Within DFT (PBE), Sn5SbAs6 (Cm) is found to have a lattice constant a of 7.303 Å, a lattice constant b of 12.05 Å, a lattice constant c of 7.869 Å, a density of 6.157 g/cm³, a mean distance to the nearest neighbour of 2.708 Å and a β of the conventional cell of 114.9 °.
Within r2SCAN meta-GGA, C14 HfAl2 (P63/mmc) (+2% biaxial strain in the (0001) plane) (remark: doubtful) is found to have an energy relative to the unstrained cell of 11.79 meV/atom.
Within AM05, LiLaCdSb2 (Pmmm) is found to have a volume of 25.6 Å³ per atom.
AgBiO2 (R-3m) (on the lattice of NaBiO2) was studied in DFT-LDA, where its density of states within about 0.2 eV of the Fermi level equals 0.064 states/eV per atom.
Within HSE06 hybrid DFT, Ga3AlB2P6 (P-6m2) is found to have a calculated band gap of 0.00 eV.
21R-SiC was studied in DFT-LDA, where its formation energy equals -0.28 eV per atom. Experimentally, SiC (3C, F-43m) has a formation enthalpy of -62.7 kJ/mol (298 K).
TiWSn4 (Fdd2) (+4.5% biaxial strain in the (001) plane) was studied in DFT (PBE), where its volume equals 23.3 Å³ per atom.
Within DFT (PBE), ordered Ti2Ge0.5Si0.5 (P-6m2) is found to have a density of 5.230 g/cm³, a mean distance to the nearest neighbour of 2.603 Å, a lattice constant a of 4.473 Å, a lattice constant c of 5.354 Å and a mean distance from the Ti site to its first shell of neighbours of 2.824 Å.
Ni2MgGe (Fm-3m) (on the lattice of Ni2MgSn) was studied in DFT (PBEsol), where its density of states within about 0.2 eV of the Fermi level equals 0.636 states/eV per atom, its mean Fermi velocity equals 4.985 10⁵ m/s, its elastic constant C11 equals 87.77 GPa, its elastic constant C12 equals 64.73 GPa and its largest spin moment on one atom equals 0.000 μB.
Within PBE+D3(BJ), TaWS4 (P-6m2) (+1% biaxial strain in the (0001) plane, other dimensions held) is found to have a mean distance to the nearest neighbour of 2.443 Å, a shortest distance from S to its first shell of neighbours of 2.429 Å and a longest distance from S to its first shell of neighbours of 2.457 Å.
Within PET-OMat-S (machine-learned potential), W2VN3 (Pmn21) (remark: without LO-TO splitting) is found to have a highest zone-center phonon frequency of 689 cm⁻¹.
anatase HfO2 was studied in rev-vdW-DF2, where its calculated smallest direct gap equals 4.808 eV. In experiments on HfO2 (monoclinic, P21/c), the smallest direct gap is 5.61 eV (powder, 300 K, diffuse reflectance).
Within DFT (PBEsol), B4AsSb3 (Cm) (at 0.5 GPa) is found to have a volume of 16.7 Å³ per atom.
Within PBEsol+D3(BJ), MgCdPI (P3m1) (+1% biaxial strain in the (0001) plane, other dimensions held) is found to have a calculated smallest direct gap of 0.584 eV.
Within r2SCAN meta-GGA, a sheet of Zr3SnS8 is found to have an electron affinity of 6.47 eV.
RuNi6Al (P4/mmm) was studied in DFT (PBE), where its net magnetic moment equals 0.46 μB per atom.
Within DFT-LDA, ordered WSe0.5Te1.5 (P-3m1) (P-3m1 order with 20% unlike pairs) (remark: doubtful: it includes the strain energy of another functional's geometry) is found to have a formation energy of -0.16 eV per atom.
Within MACE-MPA-0 (machine-learned potential), Fe5Pt3 (Im-3m) is found to have an elastic constant C11 of 189.8 GPa, an elastic constant C12 of 229.3 GPa and an elastic constant C44 of 125.8 GPa.
TiSiO4 (Cmmm) (-1% biaxial strain in the (001) plane) was studied in DFT (PBE) (remark: doubtful), where its lowest optical phonon at the zone centre (negative if imaginary) equals 76.60 cm⁻¹ and its mean electronic relative permittivity equals 5.713.
Cd3Zn3SeTe5 (Cm) was studied in PBE0@PBE, where its calculated smallest direct gap equals 1.828 eV.
Within Stillinger-Weber (force field), Cd5ZnS6 (R3) (-2% biaxial strain in the (0001) plane) is found to have an energy relative to the unstrained cell of 8.257 meV/atom and a mean in-plane stress, positive in tension of -2.830 GPa.
Within DFT (PBEsol), Pt3Cd3Ge2 (Pmm2) (on the lattice of Pt3Cd3In2) is found to have a mean distance to the nearest neighbour of 2.784 Å and a mean distance from the Ge site to its 12 nearest neighbours of 2.957 Å.
Within PET-OMat-S (machine-learned potential), HfNb4C2N3 (R3m) is found to have a bulk modulus of 269 GPa.
HfTi2 (C2/m) (+1.2% uniaxial strain along [001]) was studied in PET-OMat-S (machine-learned potential), where its energy relative to the unstrained cell equals 0.985 meV/atom and its uniaxial stress, positive in tension equals 1.335 GPa.
Within PBE+D3(BJ), Hf2SSe2Te (Cm) (+2.4% uniaxial strain along [001]) is found to have an energy relative to the unstrained cell of 4.115 meV/atom and a uniaxial stress, positive in tension of 2.329 GPa.
Within DFT (PBEsol), Mn2Fe3 (Fmmm) (-3.6% biaxial strain in the (001) plane) is found to have a longest distance from Fe to its first shell of neighbours of 2.434 Å and a strain normal to the (001) plane of 2.499 %.
alpha-Co (P63/mmc) was studied in DFT (PBE), where its volume equals 10.8 Å³ per atom. Experimentally, it has a volume of 11.08 Å³/atom (diffraction).
CdSe (P63mc) was studied in PBEsol+D3(BJ), where its volume equals 27.0 Å³ per atom.
GeCSi2O8 (C2) was studied in DFT (PBE), where its volume equals 12.4 Å³ per atom.
Ta2CrC2 (R-3m) was studied in PET-OMat-S (machine-learned potential), where its volume equals 11.9 Å³ per atom.
Within DFT-LDA, CaSnMoO6 (P312) is found to have a calculated band gap of 1.90 eV.
Within DFT (PBEsol), LaRu3Si2 (P6/mmm) (at 4 GPa) is found to have a density of states within about 0.2 eV of the Fermi level of 0.914 states/eV per atom.